{"formula": "AlSbSe4", "sg": "I222", "xc": "r2SCAN+rVV10", "atomic volume [A^3/atom]": 31}
{"formula": "CsRb3Y4Ti6O20", "sg": "P1", "xc": "r2SCAN", "atomic volume [A^3/atom]": 14}
{"formula": "TbEr3Br6", "sg": "P2/m", "xc": "r2SCAN+rVV10", "atomic volume [A^3/atom]": 30}
{"formula": "Zn4B6O13", "sg": "I-43m", "xc": "r2SCAN", "atomic volume [A^3/atom]": 9, "expt.": "volume 9.07 Å³/atom (120 K, diffraction)"}
{"formula": "TlBiS2", "sg": "P63/mmc", "xc": "r2SCAN", "atomic volume [A^3/atom]": 27, "expt.": "TlBiS2 (R-3m): volume 26.59 Å³/atom (295 K, diffraction)"}
{"formula": "ordered Tl3CdBr1.5Cl3.5", "sg": "Pm", "xc": "r2SCAN+rVV10", "atomic volume [A^3/atom]": 29}
{"formula": "Na3AuRu4O12", "sg": "R3", "xc": "r2SCAN", "atomic volume [A^3/atom]": 12}
{"formula": "NbPtAl", "sg": "P63/mmc", "xc": "r2SCAN", "atomic volume [A^3/atom]": 16}
{"formula": "YAsS", "sg": "Pnma", "xc": "r2SCAN", "atomic volume [A^3/atom]": 21}
{"formula": "Zr6RuSb2", "sg": "P-6", "xc": "r2SCAN", "atomic volume [A^3/atom]": 22}
{"formula": "CsTi3O6", "sg": "C2/m", "xc": "r2SCAN", "atomic volume [A^3/atom]": 15}
{"formula": "Sc3O", "sg": "R-3m", "xc": "r2SCAN", "atomic volume [A^3/atom]": 19}
{"formula": "BaMg4Ga", "sg": "Pmma", "xc": "r2SCAN", "atomic volume [A^3/atom]": 27}
{"formula": "RbK2Sc9Te12", "sg": "P-31m", "xc": "r2SCAN+rVV10", "atomic volume [A^3/atom]": 29}
{"formula": "Sc3PtIn2", "sg": "P-3m1", "xc": "r2SCAN", "atomic volume [A^3/atom]": 21}
{"formula": "Gd2CrSiO8", "sg": "I-4", "xc": "r2SCAN", "atomic volume [A^3/atom]": 12}
{"formula": "EuRhGaGe", "sg": "Pnma", "xc": "r2SCAN", "atomic volume [A^3/atom]": 20}
{"formula": "Bi2Se3", "sg": "C2/m", "xc": "r2SCAN+rVV10", "atomic volume [A^3/atom]": 30, "expt.": "Bi2Se3 (R-3m): volume 28.38 Å³/atom (diffraction)"}
{"formula": "Sr27OTe26", "sg": "Fm-3m", "case": "spin-paired calculation", "xc": "r2SCAN", "atomic volume [A^3/atom]": 37}
{"formula": "CrW2O6", "sg": "P42/mnm", "xc": "r2SCAN", "atomic volume [A^3/atom]": 11}
{"formula": "LiIrSn2", "sg": "P-3m1", "xc": "r2SCAN+rVV10", "atomic volume [A^3/atom]": 21}
{"formula": "ZrSn2O4", "sg": "P21/c", "xc": "HSE06", "atomic volume [A^3/atom]": 17}
{"formula": "Lu2Mg3O6", "sg": "R3m", "xc": "r2SCAN", "atomic volume [A^3/atom]": 13}
{"formula": "CsCuZn12Al2", "sg": "P-62m", "xc": "r2SCAN+rVV10", "atomic volume [A^3/atom]": 18}